DFT results

Calculations on rock-salt lithium chloride in Fm-3m, #225 (P = 2.5 GPa) with PBE+D3 yield an atomic volume of 15.6 Å3/atom. When LiCl (Fm-3m) at ambient pressure is measured, the volume is 17.00 Å³/atom (diffraction).